Task: estimate the PBEsol+SOC result for Hf5Os4Co (P4/mmm) (-1.5% biaxial strain in the (001) plane) (remark: doubtful).
Answer: near-Fermi-level density of states (DOS, window half-width ≈ 0.2 eV) 0.459 states/eV per atom

Task: estimate the PBEsol+DMFT result for the Cr-Ru compound Cr3Ru7 (#12).
Answer: largest local d moment surviving at long times in the paramagnet 0.736 Bohr magnetons, largest equal-time local magnetic moment of any d shell 2.220 Bohr magnetons and QP mass enhancement 1.407

Q: What does mBEEF give for ordered Mg0.75Hg0.25Te0.25Se0.75 (#46)?
A: The E_f is -1.02 eV atom⁻¹.

Q: What does GGA-PBEsol give for copper(II) molybdate (CuMoO4) (#125)?
A: The computed energy band gap is 0.00 eV.

Task: estimate the GGA-PBEsol result for rubidium lithium gold bromide (RbLiAuBr4) (#47).
Answer: average volume per atom 30.5 Å³/atom

Measurements on C10H8I2N2Pt (C2/c) at ambient pressure find a volume of 13.24 Å³/atom (295 K, diffraction).
Q: What does r2SCAN+D3(BJ) give for C10H8I2N2Pt (#15) (at 0.5 GPa)?
A: The average volume per atom is 12.3 Å³/atom.

Q: What does GGA-PBEsol give for Rh7Sn3 (C2/m)?
A: The near-Fermi-level density of states (DOS, window half-width ≈ 0.2 eV) is 0.659 states/eV per atom.

Q: What does GGA-PBEsol give for Y4PSe2Te (P2/m)?
A: The average volume per atom is 24.2 Å³/atom.

Task: estimate the LDA result for lithium vanadium selenide (LiVSe2) (#160) (+1.5% biaxial strain in the (0001) plane, other dimensions held).
Answer: electron effective mass m* 1.07 m₀

Task: estimate the TM result for D022 niobium trialuminide (#139).
Answer: reflectance (589 nm) 53.11 %, 589 nm refractive index 4.674, 589 nm extinction coefficient 2.771, 193 nm refractive index 1.294 and 193 nm extinction coefficient 3.265

Q: What does HSE12s give for ordered Si0.5Ge0.5S2 (#82) (-2% biaxial strain in the (100) plane)?
A: The computed smallest valence-to-conduction band gap at the same k-point is 3.970 eV.

Task: estimate the LDA result for Pb2SiC (#160) (at 1.5 GPa).
Answer: near-Fermi-level density of states (DOS, window half-width ≈ 0.2 eV) 0.301 states/eV per atom